Computed values

| Crystal | Space group | Case | lab value | Theory | Remark | Highest Γ-point phonon frequency [cm-1] |
|---|---|---|---|---|---|---|
| SnGe | P-6m2 | - | - | HSE06 | without LO-TO splitting | 260 |
| tetragonal ordered SrMg0.5Zn0.5 | No. 123 | [100]–[001] shear strain: +3.38% | - | HSE06 | without LO-TO splitting | 166 |
| hexagonal RbBrCl2 | No. 194 | - | - | LDA | without LO-TO splitting | 311 |
| trigonal ordered Na0.5Li0.5BeSb | No. 164 | +3.6% [11-20] uniaxial strain, lateral dimensions fixed | - | AM05 | without LO-TO splitting | 464 |
| trigonal AcLi2NaP2 | No. 164 | -3% (0001) biaxial strain | - | PBEsol | without LO-TO splitting | 418 |
| yuanjiangite (SnAu) | - | +2.4% (0001) biaxial strain, out-of-plane dimension fixed | - | vdW-DF | without LO-TO splitting | 124 |
| tetragonal Zr3Mg | No. 139 | +1.5% (001) biaxial strain, out-of-plane dimension fixed | - | r2SCAN | without LO-TO splitting | 255 |
| rhombohedral ordered In0.5Ga0.5P | No. 160 | - | In0.5Ga0.5P (alloy, F-43m): highest zone-centre phonon 372 cm⁻¹ (infrared transmission) | GFN1-xTB (tight binding) | without LO-TO splitting | 370 |
| rhombohedral ZrS2 | No. 166 | - | ZrS2 (P-3m1): highest zone-centre phonon 335 cm⁻¹ (Raman at room temperature) | rVV10 | without LO-TO splitting | 333 |
| Y3RuAu2 | P4/mmm | - | - | SevenNet-0 (machine-learned potential) | without LO-TO splitting | 175 |
| tetragonal AlNi2Pd | No. 123 | - | - | HSE06 | without LO-TO splitting | 291 |
| PbVAsO6 | P312 | - | - | HSE06 | without LO-TO splitting | 752 |
| tetragonal GaAg2BaGe | No. 107 | - | - | HSE06 | without LO-TO splitting | 183 |
| tetragonal ordered MgSe0.4Te0.6 | No. 119 | -0.8% [001] uniaxial strain | - | PBEsol | without LO-TO splitting | 295 |
| orthorhombic B4P3Sb | No. 38 | +1.5% [001] uniaxial strain | - | r2SCAN | without LO-TO splitting | 784 |
| moganite (SiO2) | No. 15 | +1% (010) biaxial strain | unstrained SiO2 (P42/mnm): highest zone-centre phonon 966.2 cm⁻¹ (Raman) | r2SCAN+D3(BJ)-ATM | without LO-TO splitting | 1202 |